When Gd3SnC (space group Pm-3m) is calculated with optPBE-vdW, the density of states N(E) averaged over approximately EF ± 0.2 eV is 0.655 states/eV per atom, the spin polarization around the Fermi energy is -30.93 % and the highest spin magnetic moment among all atomic sites is 6.831 μ_B. We ran WC on rock-salt ScSe (space group Fm-3m) (-3% biaxial strain in the (111) plane) and found that its cell volume per atom is 19.3 Å³/atom. When unstrained ScSe (Fm-3m) is measured, the volume is 20.09 Å³/atom (diffraction). We ran r²SCAN on Ga4BP5 (space group R3m) and found that its cell volume per atom is 18.5 Å³/atom. We ran r²SCAN on Si2GeSn (space group P2/m) and found that its cell volume per atom is 24.1 Å³/atom. We ran HSE06 on ScMo5 (space group C2/m) and found that its density of states N(E) averaged over approximately EF ± 0.2 eV is 0.546 states/eV per atom. We ran rVV10 on C18H16S2 (space group P21/c) and found that its effective mass of electrons is 2.55 m₀. When Ti2Rh (space group I4/mmm) (uniaxial strain ε = +3% along [001]) is calculated with SevenNet-l3i5 (machine-learned potential), the cell volume per atom is 15.6 Å³/atom. When Cd2Hg2SeTe3 (space group P3m1) is calculated with PBEsol, the cell volume per atom is 32.8 Å³/atom.